thortveitite-type In2Ge2O7 [C2/m] | DFT-LDA (remark: doubtful) | hole effective mass m_h* harmonically averaged over directions: 1.269 m0
wurtzite zinc oxide | r2SCAN meta-GGA | electron band mass: 0.19 m0; vs experiment: electron mass 0.26 m_e
ordered In₀.₅Ga₀.₁₂₅Al₀.₃₇₅N [Cm, no. 8], (001) biaxial strain, ε = +0.5% | DFT (PBE) | longest center-to-vertex distance in the Ga coordination polyhedron: 2.114 Å | strain component in the direction normal to (001): -0.384 %
ErP₂ [P6/mmm, no. 191] | DFT-LDA | total magnetic moment per atom: 0.8 μ_B/atom
CdCl2 [P-3m1] | optB88-vdW | volume per atom: 25 Å³/atom; vs experiment: CdCl2 (R-3m): volume 24.94 Å³/atom (diffraction)
Ge4SSe7 [C2] | DFT (PBE) | hole effective mass m_h* harmonically averaged over directions: 0.531 m0
strontium carbonate [Pnma, no. 62] | DFT (PBE) | hole effective mass m_h* harmonically averaged over directions: 2.574 m0
fcc platinum, (001) biaxial strain, ε = -1% | GFN1-xTB (tight binding) | volume per atom: 17 Å³/atom; vs experiment: unstrained Pt (Fm-3m): volume 15.08 Å³/atom (diffraction)
PtCu2Al [P2/m] | WC | D(E) averaged from about 0.2 eV below to about 0.2 eV above E_F: 0.347 states/eV per atom | mean Fermi speed: 6.431 10⁵ m/s
SrFeCO2 [P4/mmm] | DFT (PBE) | ΔH_f: -0.8 eV atom⁻¹
NbWS₃Se [P3m1, no. 156] | DFT-LDA | D(E) averaged from about 0.2 eV below to about 0.2 eV above E_F: 0.458 states/eV per atom
ordered LiTa₀.₅Nb₀.₅O₃ [C2, no. 5], under uniaxial strain of +2% in the [010] direction | PBE0@PBE | calculated bandgap energy: 6.5 eV
ordered Sn₀.₂Si₀.₈ [R3̄m, no. 166], (101̄0) biaxial strain, ε = +2.4% | GFN1-xTB (tight binding) | strain energy: 11.73 meV atom⁻¹ | mean in-plane stress (negative in compression): 3.176 GPa
Sn₄PtTe₁₀ [P3̄m1, no. 164], under an applied pressure of 8 GPa | rev-vdW-DF2 | D(E) averaged from about 0.4 eV below to about 0.4 eV above E_F: 0.484 states/eV per atom
WSiC2 [P3m1] | r2SCAN meta-GGA | crystal density: 8.490 g/cc | average nearest-neighbor distance ⟨d_NN⟩: 1.939 Å | cell length a: 3.108 Å | cell length c: 16.55 Å | mean W-site bond distance (CN = 4): 2.040 Å
BiSbSeTe₂, two-dimensional structure | HSE06 hybrid DFT | calculated E_g^dir: 1.702 eV
GeSb₂Se₂Te₂ [I4̄m2, no. 119], under an applied pressure of 4 GPa | DFT-LDA | volume per atom: 25 Å³/atom
ordered Sn₀.₅Si₀.₅O₂ [Pmma, no. 51], under an applied pressure of 4.5 GPa | HSE06@PBE | calculated bandgap energy: 4.5 eV
AlB2P3 [Cmcm], at 1 GPa | DFT-LDA (remark: doubtful: the gap is so narrow that the bands may be crossed or inverted) | calculated bandgap energy: 0.1 eV
lithium chloride [P6₃mc, no. 186], under an applied pressure of 1 GPa | DFT (PBE) | volume change: -3.688 %
Pt₂GaBi [Pmmn, no. 59] | DFT (PBEsol) | volume per atom: 19 Å³/atom
Sn2Cd2Se3Te [Pmmm], +2.25% biaxial strain in the (001) plane | DFT (PBE) | D(E) averaged from about 0.2 eV below to about 0.2 eV above E_F: 0.194 states/eV per atom | strain energy: 6.555 meV atom⁻¹ | mean in-plane stress (negative in compression): 1.729 GPa
L12 Ni₃Pt | TPSS | ΔH_f: -0.1 eV atom⁻¹
TaSbO₅ [I4mm, no. 107] | DFT (PBE) | ΔH_f: -1.8 eV atom⁻¹